compound & symmetry & system & functional & E$_{form}$ [eV/atom] & experimental value \\
\hline
trigonal Mg$_{2}$PbCl$_{6}$ & P-31m & - & HSEsol & -1.76 & - \\
tetragonal NiZrP$_{2}$ & P4/nmm & - & r²SCAN & -1.03 & - \\
cristobalite-type GeO$_{2}$ & P4$_{1}$2$_{1}$2 & - & HSE & -1.68 & GeO2 (hexagonal, P3121): formation enthalpy = -132.6 kcal/mol \\
matlockite-type PbBrF & - & - & optB86b-vdW & -1.74 & - \\
monoclinic CoCuF$_{6}$ & P2/c & - & r2SCAN+U & -1.90 & - \\
tetragonal GaLiGeSe$_{4}$ & I-4 & - & r2SCAN+rVV10 & -0.72 & - \\
CuPt-type GaInP$_{2}$ & - & - & r2SCANh & -0.43 & - \\
Mg2CdBi2 & P-3m1 & - & r²SCAN & -0.15 & - \\
tetragonal LiZnVO4 & I-4 & - & r²SCAN & -2.27 & - \\
monoclinic Zr$_{3}$YN$_{5}$ & Cm & - & r²SCAN & -1.80 & - \\
LuCu2 & Imma & - & GGA-PBE & -0.27 & - \\
NaMo2O4 & P-1 & - & r2SCAN+rVV10 & -2.05 & - \\
tetragonal PbBa$_{2}$TeO$_{6}$ & I4/m & - & HSE & -1.91 & - \\
orthorhombic Zn$_{8}$Co$_{2}$Y$_{9}$ & Cmmm & - & r²SCAN & -0.31 & - \\
EuThRh2H6 & Fm-3m & - & r²SCAN & -0.55 & - \\
monoclinic RuSr$_{3}$O$_{6}$ & P2$_{1}$/c & - & r²SCAN & -2.33 & - \\
rhombohedral FeMnBr$_{4}$ & R-3m & - & r2SCAN+U+rVV10 & -1.05 & - \\
SrAlF5 & P212121 & - & r²SCAN & -4.05 & - \\
La3BiO6 & Pm & - & r²SCAN & -3.09 & - \\
Tl3TaS4 & P-43n & no spin & r²SCAN & -0.72 & - \\
hexagonal CuMgY & P-62m & - & GGA-PBE & -0.23 & - \\
hexagonal Ag$_{2}$Te & P6$_{3}$/m & - & GGA-PBE & 0.00 & Ag2Te (P21/c): formation enthalpy = -37.3 kJ/mol \\
monoclinic TlK$_{3}$Cs$_{2}$O$_{4}$ & P2$_{1}$/m & - & r²SCAN & -1.22 & - \\
gamma-PdCl$_{2}$ & - & - & rev-vdW-DF2 & -0.61 & PdCl2 (phase not stated): formation enthalpy = -172 kJ/mol, or -0.594 eV/atom \\
monoclinic WMnTbO$_{6}$ & P2$_{1}$ & - & r2SCAN+U & -2.70 & - \\
monoclinic Fe$_{2}$NaS$_{3}$ & P2$_{1}$/m & - & r²SCAN & -0.80 & - \\
tetragonal Os$_{2}$BaLi$_{2}$O$_{7}$ & I4/mmm & - & r²SCAN & -1.79 & - \\
CrN & P-6m2 & - & r²SCAN & -0.53 & CrN (Fm-3m): formation enthalpy = -123.1 kJ/mol (298 K) \\
ReCo2 & Fd-3m & - & r²SCAN & 0.07 & - \\
TiTaFeB2 & Cmmm & - & r²SCAN & -0.72 & - \\
triclinic CoNiF$_{6}$ & P-1 & - & r2SCAN+U & -1.98 & - \\
trigonal Mo$_{9}$Ti$_{2}$Zr$_{5}$Si$_{2}$ & P3m1 & - & GGA-PBE & -0.24 & - \\